Simulation summary

[r2SCAN] LiCuTa2O6 (R32, no. 155), 1 + 1 superlattice: theoretical energy band gap = 1.07 eV
[PBEsol] ordered Mg0.5Hg0.5Te (P3m1, no. 156): theoretical energy band gap = 0.25 eV
[PBE+D3(BJ)] NbSe2, two-dimensional crystal, two layers, parallel, Se over Se: theoretical energy band gap = 0.00 eV
[PBE] ordered Ga0.75Al0.25P0.5As0.5 (Cm, no. 8): theoretical energy band gap = 0.93 eV
[HSE06] WSSe, two-dimensional crystal, two layers, parallel, Se over W: theoretical energy band gap = 1.53 eV
[PBE] chalcopyrite ZnGeP2 (I-42d, no. 122): theoretical energy band gap = 1.14 eV; vs experimental value: band gap 2.1 eV (chalcopyrite)
[PBE0@PBE] HfSSe, two-dimensional crystal: theoretical energy band gap = 2.23 eV
[rev-vdW-DF2] PtS2, two-dimensional crystal, two layers, turned 180°, S over a deeper S: theoretical energy band gap = 1.08 eV
[GW (G0W0 from PBE)] ordered Al0.25In0.5Ga0.25N (Cm, no. 8), 1 + 1 superlattice: theoretical energy band gap = 1.35 eV
[LDA] ZrSnS2TeSe (P3m1, no. 156), 1 + 1 superlattice: theoretical energy band gap = 0.00 eV
[HSE03] ordered WS0.5Se1.5 (P3m1, no. 156): theoretical energy band gap = 1.15 eV
[r2SCAN] wurtzite AlSb (P63mc): theoretical energy band gap = 1.35 eV; vs experimental value: AlSb (F-43m): band gap 1.63 eV (300 K, bulk)
[HSE06@PBE] defect chalcopyrite HgGa2S4 (I-4, no. 82): theoretical energy band gap = 2.68 eV; vs experimental value: band gap 2.84 eV (single crystal, photoelectric measurements)
[r2SCAN] NbMo3 (R-3m): theoretical energy band gap = 0.00 eV
[PBEsol] Ti2Sn (P63/mmc, no. 194): theoretical energy band gap = 0.00 eV
[r2SCAN] ScInGa2O6 (P-6m2, no. 187), 2 + 2 superlattice: theoretical energy band gap = 2.56 eV
[PBE+D3(BJ)] 3R-WSe2 (R3m, no. 160): theoretical energy band gap = 0.90 eV; vs experimental value: WSe2 (phase not stated): band gap 1.2 eV (layer-type structure)
[PBEsol] PtPdTe2SeS (Pm, no. 6), 2 + 2 superlattice: theoretical energy band gap = 0.00 eV
[HSE06] MgI2, two-dimensional crystal, two layers, turned 180°, I over I: theoretical energy band gap = 4.47 eV
[PBEsol+D3] InAlSbAs (P3m1), 1 + 1 superlattice: theoretical energy band gap = 0.00 eV
[PBEsol] ordered Ga0.5Al0.5Bi (P3m1, no. 156): theoretical energy band gap = 0.00 eV
[PBEsol] CoNiAsP (P3m1), 1 + 1 superlattice: theoretical energy band gap = 0.00 eV
[LDA] ZrSeTe, two-dimensional crystal, two layers, turned 180°, Se over Se: theoretical energy band gap = 0.00 eV
[HSE06] MoTe2, two-dimensional crystal, two layers, parallel, Te over Te: theoretical energy band gap = 1.55 eV
[r2SCAN] ScGaIn2O6 (P-3m1, no. 164), 2 + 2 superlattice: theoretical energy band gap = 2.37 eV
[PBE] GaBiSb2Se6 (P1, no. 1), 2 + 2 superlattice: theoretical energy band gap = 0.81 eV
[PBEsol] Hf4H7O (P-43m, no. 215): theoretical energy band gap = 0.00 eV
[HSE06@PBE] ordered W0.5Mo0.5Se0.5S0.5Te (P3m1, no. 156), 2 + 2 superlattice: theoretical energy band gap = 0.74 eV
[PBE+D3(BJ)] InScSTe2, two-dimensional crystal, two layers, turned 180°, S over a deeper Te: theoretical energy band gap = 0.27 eV
[HSE06@PBE] YGaN2 (P3m1, no. 156): theoretical energy band gap = 1.99 eV
[revPBE] ordered Cd0.5Zn0.5Se0.5S0.5 (Pmm2, no. 25), 1 + 1 superlattice: theoretical energy band gap = 0.94 eV; vs experimental value: Cd0.5Zn0.5Se0.5S0.5 (wurtzite, P63mc): band gap 2.43 eV (film, 300 K, optical transmission)
[GW (G0W0 from PBE)] B1 MgTe: theoretical energy band gap = 1.18 eV; vs experimental value: MgTe (F-43m): band gap 3.6 eV